DFT results

Task: estimate the SCAN+rVV10 result for CrRh2 in P63/mmc.
Answer: V/N 13 A^3/atom

Task: estimate the DFT (r2SCAN) result for TiTaNbC3 in Imm2.
Answer: V/N 11 A^3/atom

Q: What does DFT (r2SCAN) give for K2CaSn2S4 in C2/m?
A: The V/N is 31 A^3/atom.

Q: What does B3LYP+SOC give for Na2BaSnCl6 in R3?
A: The V/N is 31 A^3/atom.

Task: estimate the CHGNet 0.3.0 (machine-learned potential) result for Ba2AuIn3 in Cm (+1.5% biaxial strain in the (001) plane).
Answer: V/N 33 A^3/atom

As measured, ZrRh (Pm-3m) has a volume of 17.24 Å³/atom (diffraction).
Q: What does DFT (r2SCAN) give for ZrRh in Cmcm?
A: The V/N is 18 A^3/atom.

Experimentally, unstrained InAs (F-43m) has a volume of 27.79 Å³/atom (diffraction).
Task: estimate the rev-vdW-DF2 result for 2H-indium monoarsenide (uniaxial strain ∥ [0001]: -0.8%).
Answer: V/N 30 A^3/atom

Task: estimate the r²SCAN+rVV10 result for ScHfZnGa in P4mm.
Answer: V/N 18 A^3/atom

Task: estimate the CHGNet 0.3.0 (machine-learned potential) result for PbSnTe2 in R3m (+1.2% uniaxial strain along [1-100]).
Answer: V/N 35 A^3/atom

Q: What does BEEF-vdW give for SnPt2S2Se4 in Cm (remark: doubtful: it relaxed to a cell whose proportions differ from the given one's by over 8%)?
A: The V/N is 25 A^3/atom.

Q: What does DFT-PBEsol give for B3N2As in I-4m2 (+1.5% uniaxial strain along [110])?
A: The V/N is 8 A^3/atom.

Task: estimate the AM05 result for KCuH2 in C2/m.
Answer: V/N 16 A^3/atom